DFT results

According to r2SCAN, Ra2Pt (space group R-3m) has a cell volume per atom of 49 Å³ per atom.
At the PBEsol level, SrLa4Ti4O15 (space group P-3c1) shows a cell volume per atom of 12 Å³ per atom.
At the PBEsol level, tetragonal CsRh2As2 (space group I4/mmm, no. 139) shows a cell volume per atom of 23 Å³ per atom.
According to r²SCAN+rVV10, rhombohedral Be2B3 (space group R-3m, no. 166) has a cell volume per atom of 7 Å³ per atom.
At the HSE06 level, orthorhombic Sr4SnS5 (space group Imm2, no. 44) shows a cell volume per atom of 27 Å³ per atom.
According to PBE, monoclinic CsIn3Te5 (space group Cm, no. 8) has a cell volume per atom of 42 Å³ per atom.
At the r2SCAN level, rhombohedral EuNbN2 (space group R-3m, no. 166) shows a cell volume per atom of 13 Å³ per atom.
According to r²SCAN+rVV10, monoclinic Rb2GeTe2Se (space group C2/m, no. 12) has a cell volume per atom of 38 Å³ per atom.
According to r²SCAN+rVV10, monoclinic ScBr3Cl2 (space group C2/m, no. 12) has a cell volume per atom of 28 Å³ per atom.
At the r2SCAN level, rhombohedral LiHg3S3I (space group R3m, no. 160) shows a cell volume per atom of 27 Å³ per atom.
At the r2SCAN level, orthorhombic Ba2MgCdTe4 (space group Pmc21, no. 26) shows a cell volume per atom of 37 Å³ per atom.
At the r2SCAN level, rhombohedral ThGeTeO7 (space group R3m, no. 160) (spin-unpolarized) shows a cell volume per atom of 24 Å³ per atom.
According to r²SCAN+rVV10, K3TcO2(CN)4 (space group P-1) has a cell volume per atom of 18 Å³ per atom. Experimentally, K3TcO2(CN)4 (P-1) has a volume of 18.93 Å³/atom (90 K, diffraction).
At the r2SCAN level, cubic CaCd2 (space group Fd-3m, no. 227) shows a cell volume per atom of 25 Å³ per atom.
According to r²SCAN+rVV10, orthorhombic RbKAu4 (space group Cmcm, no. 63) has a cell volume per atom of 28 Å³ per atom.
According to r2SCAN, tetragonal CuTlIn3 (space group P4/nmm, no. 129) has a cell volume per atom of 24 Å³ per atom.
At the r2SCAN level, hexagonal Ba3(BO3)P (space group P63/mmc, no. 194) shows a cell volume per atom of 22 Å³ per atom. As measured, Ba3(BO3)P (P63/mmc) has a volume of 22.13 Å³/atom (diffraction).
According to PBEsol, orthorhombic KGeTe (space group Cmcm, no. 63) has a cell volume per atom of 36 Å³ per atom.
At the r2SCAN level, orthorhombic Sr3Al2Si2 (space group Immm, no. 71) shows a cell volume per atom of 28 Å³ per atom. In the lab, Sr3Al2Si2 (Immm) shows a volume of 26.64 Å³/atom (diffraction).
At the r²SCAN+rVV10 level, tetragonal PbBrF (lead fluorobromide) (space group P4/nmm, no. 129) shows a cell volume per atom of 22 Å³ per atom. Experimentally, it has a volume of 22.10 Å³/atom (diffraction).
According to optB86b-vdW, trigonal Bi2Sn2Te5 (space group P-3m1, no. 164) has a cell volume per atom of 34 Å³ per atom.
At the r²SCAN+rVV10 level, rhombohedral AgScSe2 (space group R-3m, no. 166) shows a cell volume per atom of 22 Å³ per atom.
According to r²SCAN+rVV10, orthorhombic InSeBr (indium selenide bromide) (space group Pmmn, no. 59) has a cell volume per atom of 28 Å³ per atom.
According to r2SCAN, RhPd4InSe (space group P4/mmm) has a cell volume per atom of 16 Å³ per atom.